tetragonal WNa₂OCl₅ (I4mm) / r2SCAN meta-GGA / electronic DOS in a window of about ±0.2 eV centered on the Fermi energy 0.401 states/eV per atom
PdTe2 (P-3m1) / rev-vdW-DF2 / volume per atom 25.8 A^3/atom; vs experimental value: volume = 23.90 Å³/atom (113 K, diffraction)
tetragonal RbCl₂F (P4/mmm), uniaxially strained by -0.5% along [100] / DFT-LDA (remark: without LO-TO splitting) / highest phonon wavenumber at q = 0 (without LO–TO splitting) 452 1/cm
trigonal Pt₉NiMn₂ (P-3m1), +2.4% (0001) biaxial strain, out-of-plane dimension fixed / HSE06 hybrid DFT / magnetic moment per atom 1.08 μB/atom
orthorhombic GeSi₇ (Pmm2), uniaxially strained by +1% along [001] / GGA-PBEsol / volume per atom 20.4 A^3/atom
tetragonal WTa₅ (P4/mmm) / r2SCAN meta-GGA / cell parameter a 3.271 Å / unit-cell parameter c 9.890 Å / density 17.08 g/cm3 / mean nearest-neighbor separation 2.820 Å
tetragonal CdMgK₂As₂ (P-4m2) / GGA-PBEsol / volume per atom 26.5 A^3/atom
monoclinic Pb₄SSe₂Te (P2/m), +1.6% (001) biaxial strain, out-of-plane dimension fixed / optB88-vdW / strain energy 5.125 meV per atom / mean biaxial stress (tension positive) 1.569 GPa
LiZrCu4 (F-43m), +4.5% shear strain between [110] and [001] / MS-PBEl / electronic DOS in a window of about ±0.2 eV centered on the Fermi energy 0.564 states/eV per atom
rhombohedral LiRbBr₂ (R-3m) / GW (G₀W₀@r²SCAN) / calculated bandgap 6.75 eV
HfTaGaC (P-3m1), +1% biaxial strain in the (11-20) plane, other dimensions held / PET-MAD-S 1.6 (machine-learned potential) (remark: without LO-TO splitting) / highest phonon wavenumber at q = 0 (without LO–TO splitting) 594 1/cm
hexagonal Sc₃O (P6₃22) / r²SCAN+rVV10 / volume per atom 17.7 A^3/atom